{"compound": "W2Y3LaO12", "space_group": "P21/c", "system": "temperature: 300", "method": "Boltzmann equation in PET-MAD, on a structure that the potential relaxed and DFT didn't", "mean lattice thermal conductivity at 300 K by the Boltzmann equation in a learned potential [W/(m K)]": 2.25, "lattice thermal conductivity in its best direction at 300 K by the Boltzmann equation in a learned potential [W/(m K)]": 2.75, "lattice thermal conductivity in its worst direction at 300 K by the Boltzmann equation in a learned potential [W/(m K)]": 1.97, "ratio of the best direction's lattice thermal conductivity to the worst's at 300 K by the Boltzmann equation in a learned potential": 1.40, "mean lattice thermal conductivity with one isotope of each element at 300 K by the Boltzmann equation in a learned potential [W/(m K)]": 2.25, "mean width of the phonons, as a share of their frequency, at 300 K by the Boltzmann equation in a learned potential [%]": 2.20}
{"compound": "Bi2Mg2Th", "space_group": "P-3m1", "system": "start: r²SCAN", "method": "G₀W₀@r2SCAN", "lifetime of electrons at 2 eV by G0W0 [fs]": 1.6, "inelastic mean free path of electrons at 2 eV by G0W0 [nm]": 0.4, "lifetime of holes at 2 eV by G0W0 [fs]": 14.0, "inelastic mean free path of holes at 2 eV by G0W0 [nm]": 6.5, "inelastic mean free path of electrons at 5 eV by G0W0 [nm]": 0.8}
{"compound": "BiNaSe2", "space_group": "C2/c", "method": "r2SCAN+rVV10", "formation energy [eV/atom]": -0.83}
{"compound": "(10-12) PF3 surface", "space_group": "P63mc", "method": "r2SCAN+rVV10", "surface energy [J/m2]": 0.14}
{"compound": "(021) Ni6La6P16S surface", "space_group": "Cm", "system": "no spin", "method": "r²SCAN", "surface energy [J/m2]": 1.07}
{"compound": "SnTiF6", "space_group": "P1", "method": "r²SCAN", "bulk modulus [GPa]": 16}
{"compound": "Li8TaO6", "space_group": "P-1", "method": "r²SCAN", "largest atomic moment [μB]": 0.37, "magnetisation [T]": 0.00, "lead of parallel spins over the best other order [meV per magnetic atom]": -8}
{"compound": "Bi4PbSb4Se", "space_group": "I4", "method": "r2SCAN+rVV10", "width of the hyperbolic range of photon energy [eV]": 0.11, "chroma C*": 0.0, "lightness L*": 92, "redness a*": 0.00, "yellowness b*": 0.0, "share of sunlight that a flat surface absorbs [%]": 23}
{"compound": "MgYSi", "space_group": "P63/mmc", "method": "r²SCAN", "density [g/cm³]": 3.59, "energy above competing phases [meV/atom]": 169, "cohesive energy [eV/atom]": 3.99, "states at Fermi level [per eV per atom]": 0.21}
{"compound": "ZnGe4P2", "space_group": "I41/amd", "method": "r2SCAN+rVV10", "formation energy [eV/atom]": -0.12}
{"compound": "CaY3O2N2", "space_group": "P4/mmm", "method": "r²SCAN", "width of the clear window above the lowest plasmon [eV]": 1.00, "width of the hyperbolic range of photon energy [eV]": 0.00, "chroma C*": 49, "lightness L*": 32, "redness a*": 49, "yellowness b*": -8}
{"compound": "CaLi2SiTe4", "space_group": "I-42m", "method": "r2SCAN+rVV10", "formation energy [eV/atom]": -0.92}
{"compound": "PdSbAs", "space_group": "P213", "method": "isotropic Eliashberg theory in r2SCAN", "superconducting temperature by isotropic Eliashberg theory [K]": 0.0}
{"compound": "Nb3YO6", "space_group": "P6322", "method": "Meep, on r2SCAN with the gap of HSE06", "wire-grid extinction ratio at 365 nm [dB]": 16.5, "wire-grid transmittance at 365 nm [%]": 74}
{"compound": "ScSbTe3", "space_group": "Fddd", "system": "temperature: 600, bands: hse06, carriers: holes, doping: 19", "method": "phonons at Γ and the response to a field (r2SCAN)", "static permittivity, as AMSET was given it": 37.5, "polar phonon's effective energy [meV]": 20}
{"compound": "AlGaO3", "space_group": "P63/mmc", "system": "temperature: 300, grain: 20", "method": "Boltzmann equation in PET-MAD, on a structure that the potential relaxed and DFT didn't", "share of the lattice thermal conductivity that is tunnelling between modes at 300 K by the Boltzmann equation in a learned potential [%]": 5.10, "share of the heat-carrying phonons' scattering that is by four-phonon collisions at 300 K by the Boltzmann equation in a learned potential [%]": 4.0, "free path beyond which half of the heat is carried at 300 K by the Boltzmann equation in a learned potential [nm]": 12.8, "lattice thermal conductivity along a at 300 K by the Boltzmann equation in a learned potential [W/(m K)]": 11.03, "lattice thermal conductivity along b at 300 K by the Boltzmann equation in a learned potential [W/(m K)]": 11.03, "lattice thermal conductivity along c at 300 K by the Boltzmann equation in a learned potential [W/(m K)]": 10.69}
{"compound": "TiW6Re3", "space_group": "P4/mmm", "system": "pair: Re W", "method": "a learned potential", "cost of the cheapest exchange of two atoms by a learned potential, in cells that it relaxed and DFT didn't [eV]": -0.08, "height of the lowest other order in the smallest cells, or in any if it lies clearly below the crystal, by a learned potential, in cells that it relaxed and DFT didn't [meV per atom]": 0.0}
{"compound": "Pd4S", "space_group": "P-421c", "system": "(102) surface", "method": "r²SCAN", "surface energy [J/m2]": 1.21}
{"compound": "Al10MgO16", "space_group": "R3m", "method": "r²SCAN", "density [g/cm³]": 3.64, "energy above competing phases [meV/atom]": 30, "cohesive energy [eV/atom]": 6.34}
{"compound": "BiSnZnSr", "space_group": "I4/mmm", "method": "r²SCAN", "bulk modulus [GPa]": 38}
{"compound": "InAl2BiSb2", "space_group": "P3m1", "method": "r2SCAN+rVV10", "formation energy [eV/atom]": -0.13}
{"compound": "HfC2N4", "space_group": "P21/c", "method": "r2SCAN+rVV10", "strength per volume of all the infrared lines between 1800 and 2500 cm⁻¹ [km/mol per Å³]": 102.98}
{"compound": "zircon-type ScPO4", "method": "r²SCAN", "computed band gap [eV]": 5.19, "expt.": "optical gap = 7.5 eV (powder, exciton peak in VUV luminescence excitation spectrum)"}
{"compound": "BaTe2", "space_group": "P63/mmc", "method": "HSE06+D3", "magnetic moment [μB/atom]": 0.00}